DFT results

[r2SCAN] yttrium bismuth oxide (Y6BiO12) (space group R-3), -4.5% biaxial strain parallel to (11-20), zero out-of-plane strain (remark: without LO-TO splitting): top optical phonon = 725 cm-1
[PBEsol] HfCu2 intermetallic (space group P6/mmm) (remark: without LO-TO splitting): top optical phonon = 245 cm-1
[r2SCAN] half-Heusler HfCoBi (remark: without LO-TO splitting): top optical phonon = 220 cm-1
[PET-OMat-S (machine-learned potential)] wolframite-type NiMoO4, ε_[100] = -2.4%, uniaxial (remark: not the ground state; without LO-TO splitting): top optical phonon = 813 cm-1; vs measured: unstrained NiMoO4 (P2/c): highest zone-centre phonon = 852 cm⁻¹ (polycrystal, 295 K, Raman spectroscopy)
[r2SCAN] magnesium silver tin selenide (MgAg2SnSe4) (space group P-42m), uniaxial [001] strain of +3%, laterally clamped (remark: without LO-TO splitting): top optical phonon = 279 cm-1
[HSE06] IrCo3Al4 intermetallic (space group P4/mmm) (remark: without LO-TO splitting): top optical phonon = 461 cm-1
[SevenNet-0 (machine-learned potential)] TiHf2O6 (space group P-31m) (remark: without LO-TO splitting): top optical phonon = 682 cm-1
[PET-OMat-S (machine-learned potential)] HfTiCu4In2 intermetallic (space group P4/mmm) (remark: without LO-TO splitting): top optical phonon = 218 cm-1